Simulation summary

When ScCr₂B₆ (P6/mmm) is calculated with DFT (r2SCAN), the local magnetic moment on Sc is -0.13 μ_B, the local magnetic moment on Cr is 1.86 μ_B and the local magnetic moment on B is -0.03 μ_B.

We ran r2SCAN+U on CaPu₂F₇ (R-3m) and found that its local magnetic moment on Pu is 4.72 μ_B.

When LiSrWF₈ (I-4) is calculated with r2SCAN+U, the local magnetic moment on W is 0.50 μ_B.

When C₁₂H₁₀CoN₆O₆ (P2₁/c) is calculated with r2SCAN+rVV10, the local magnetic moment on Co is 2.58 μ_B.

We ran DFT (r2SCAN) on Hf₄Mn₃Cu (Pmmm) and found that its local magnetic moment on Cu is -0.06 μ_B.

When CrZrTiO6 (P42nm) is calculated with r2SCAN+U, the local magnetic moment on Cr is 1.77 μ_B and the local magnetic moment on Ti is 0.04 μ_B.

When MnFeIr₆ (P4/mmm) is calculated with DFT (r2SCAN), the local magnetic moment on Mn is -3.47 μ_B and the local magnetic moment on Fe is 3.20 μ_B.

We ran DFT (r2SCAN) on VFe₆Co (P4/mmm) and found that its local magnetic moment on V is -1.73 μ_B and its local magnetic moment on Co is 1.98 μ_B.

We ran r2SCAN+U on LiPbMoF₆ (P-31c) and found that its local magnetic moment on Mo is 1.75 μ_B.

When CeHfF₇ (P2₁) is calculated with r2SCAN+U, the local magnetic moment on Ce is 0.94 μ_B.

When Zn₂NiPaO₆ (C2/c) is calculated with r2SCAN+U, the local magnetic moment on Ni is 1.14 μ_B.

When plutonium(III) chloride (PuCl₃) (P6₃/m) is calculated with r2SCAN+U, the local magnetic moment on Pu is 4.80 μ_B.

We ran r2SCAN+rVV10 on CsUSe₂ (R-3m) and found that its local magnetic moment on U is 2.65 μ_B and its local magnetic moment on Se is -0.04 μ_B.

We ran r2SCAN+rVV10 on Rb₃Ce₃ZrSe₈ (R-3m) and found that its local magnetic moment on Ce is 1.01 μ_B.

We ran r2SCAN+rVV10 on BaPa₂Se₅ (I4/mcm) and found that its local magnetic moment on Pa is 0.84 μ_B.

When BaUNi2As2 (P-3m1) is calculated with DFT (r2SCAN), the local magnetic moment on Ba is 0.03 μ_B, the local magnetic moment on U is 2.00 μ_B, the local magnetic moment on Ni is -0.23 μ_B and the local magnetic moment on As is -0.03 μ_B.

When VFePt₃ (C2/c) is calculated with DFT (r2SCAN), the local magnetic moment on V is -1.35 μ_B and the local magnetic moment on Fe is 3.30 μ_B.

We ran DFT (r2SCAN) on Sc₄CoRhCu₂ (R-3m) and found that its local magnetic moment on Co is 1.36 μ_B and its local magnetic moment on Rh is 0.05 μ_B.

We ran r2SCAN+U+rVV10 on KSr2TiCl8 (P2/m) and found that its local magnetic moment on Ti is 0.84 μ_B.

When Cs₃Fe₂Cl₈ (C2/m) is calculated with r2SCAN+U+rVV10, the local magnetic moment on Fe is 3.73 μ_B.

We ran DFT (r2SCAN) on bilayer calcium ruthenate (Ca₃Ru₂O₇) (P2/c) and found that its local magnetic moment on Ru is 1.12 μ_B. In the lab, Ca3Ru2O7 (Cmc21) shows an ordered moment of 1.8 μB (for Ru, give or take 0.2, at 3.5 K, by neutron diffraction, on a single crystal).

When MnRhSi (P-62m) is calculated with DFT (r2SCAN), the local magnetic moment on Mn is 3.77 μ_B and the local magnetic moment on Rh is 0.27 μ_B.

When Ba₃SrRhO₆ (R-3c) is calculated with DFT (r2SCAN), the local magnetic moment on Rh is 0.53 μ_B.

When Co₅Ni₂Rh (Pmmn) is calculated with DFT (r2SCAN), the local magnetic moment on Ni is 0.79 μ_B and the local magnetic moment on Rh is 0.86 μ_B.

We ran DFT (r2SCAN) on CaAg₂F₅ (Pbcn) and found that its local magnetic moment on Ag is 0.31 μ_B.

When VCrPt6 (P4/mmm) is calculated with DFT (r2SCAN), the local magnetic moment on V is 1.44 μ_B and the local magnetic moment on Cr is 3.27 μ_B.

We ran r2SCAN+U on Ni₂MnPtO₈ (P2/m) and found that its local magnetic moment on Ni is 1.01 μ_B, its local magnetic moment on Mn is 2.73 μ_B and its local magnetic moment on Pt is -0.32 μ_B.

We ran DFT (r2SCAN) on Ti3Ni2IrAl3 (P-62m) and found that its local magnetic moment on Ti is 0.28 μ_B, its local magnetic moment on Ni is 0.27 μ_B and its local magnetic moment on Ir is 0.05 μ_B.

We ran DFT (r2SCAN) on Fe₂Co (P-3m1) and found that its local magnetic moment on Co is 1.92 μ_B.

We ran r2SCAN+U on Mn₂CrO₅ (P2/c) and found that its local magnetic moment on Cr is 2.39 μ_B.

We ran DFT (r2SCAN) on Y6PdGe2 (P-62m) and found that its local magnetic moment on Pd is 0.07 μ_B and its local magnetic moment on Ge is -0.07 μ_B.

When YFe₂Si₂ (I4/mmm) is calculated with DFT (r2SCAN), the local magnetic moment on Fe is 2.60 μ_B and the local magnetic moment on Si is -0.06 μ_B.